First-principles data

S 2p3/2 core electrons in beta-tin monosulfide was studied in HSE06, where its VBM-referenced binding energy (BE) equals 160.96 eV.
Within r2SCAN, the cadmium zinc selenide CdZn3Se4 (P-4m2, #115) is found to have a refractive index for light polarized perpendicular to the c axis of 2.537 and a refractive index nc (E ∥ c) of 2.547.
Within r2SCAN, the zinc manganese chromium sulfide ZnMnCrS4 (Imma, #74) is found to have an rms displacement u_rms of Zn along [100] at T = 298 K of 0.096 angstrom, a root-mean-square displacement of zinc atoms along b at 298 K of 0.094 angstrom, a u_rms of Zn along c at 298 K of 0.095 angstrom, an rms displacement u_rms of Mn along [100] at T = 298 K of 0.084 angstrom, a root-mean-square displacement of manganese atoms along b at 298 K of 0.088 angstrom and a u_rms of Mn along c at 298 K of 0.089 angstrom.
As measured, HfSiO4 (I41/amd) has a highest zone-centre phonon of 1018 cm⁻¹ (Raman spectroscopy). scheelite-type hafnium silicate (I4_1/a, #88) was studied in r2SCAN (remark: without LO-TO splitting), where its highest phonon wavenumber at q = 0 (without LO–TO splitting) equals 900 cm⁻¹.
Sb2OSeS (C2/m, #12) was studied in r²SCAN + spin-orbit coupling (remark: The undoped crystal's own electrons and holes change the coefficient by 10 μV/K or more up to 10¹⁸ per cm³ at 900 K, and the second set's often at heavier doping and lower temperature too. Those values hang on the gap, and on giving electrons and holes the same relaxation time. r2SCAN usually makes a gap too narrow. HSE06 gives these bands a gap of 1.57 eV), where its intrinsic Seebeck coefficient at 600 K with DOS scattering equals -954 μV K⁻¹ and its intrinsic Seebeck coefficient at 900 K with DOS scattering equals -678 μV K⁻¹.
ZrP2Se6 (R3, #146) was studied in r²SCAN+rVV10, where its shortest P–Se bond length equals 2.19 angstrom and its shortest Zr–Se bond length equals 2.69 angstrom.
Within r2SCAN, the yttrium scandium oxide Y7ScO12 (C2/c, #15) (T = 600 K) is found to have an a-axis phonon thermal conductivity κph of 4.8 W/(m K), a lattice thermal conductivity κl in the b direction of 4.8 W/(m K) and a lattice thermal conductivity along the c axis of 4.9 W/(m K).
BaRh2B2 (I4/mmm) was studied in r2SCAN, where its directionally averaged linear thermal expansion coefficient αL at 1000 K equals 10.0 ppm/K.
Within r2SCAN, CuRuTeO6 (C2/c, #15) (T = 600 K) is found to have an intragrain lattice thermal conductivity along a for a grain size of 100 nm of 2.6 W/(m K), a b-axis lattice thermal conductivity of a single 100 nm grain of 2.6 W/(m K) and a κL ∥ c (within one 100 nm grain) of 1.6 W/(m K).
Within HSE06 + spin-orbit coupling, electron carriers in Zn(NH3)CO3 (Pna2_1, #33) is found to have a Seebeck coefficient at 600 K and a carrier concentration of 1e+18 cm⁻³ of -522 μV K⁻¹, a Seebeck coefficient at 600 K and a carrier concentration of 1e+19 cm⁻³ of -326 μV K⁻¹ and a Seebeck coefficient at 600 K and a carrier concentration of 1e+20 cm⁻³ of -145 μV K⁻¹.
the magnesium indium selenide Mg3In2Se6 (R3, #146) was studied in r²SCAN+rVV10 and r²SCAN, where its frequency of the strongest Raman-active phonon equals 117 cm⁻¹, its percentage share of the strongest Raman line in the spectrum's area equals 50, its Raman efficiency (strongest line) equals 1900 ×10⁻⁹ per cm per sr, its Raman efficiency summed over all modes equals 3900 ×10⁻⁹ per cm per sr and its isotropic average of the electronic dielectric tensor equals 5.33.
Sr2Sc2(B2O5)(BO3)2 (P-1) was studied in r2SCAN, where its hole Fröhlich coupling constant equals 7.55 and its average LO phonon energy equals 62 meV.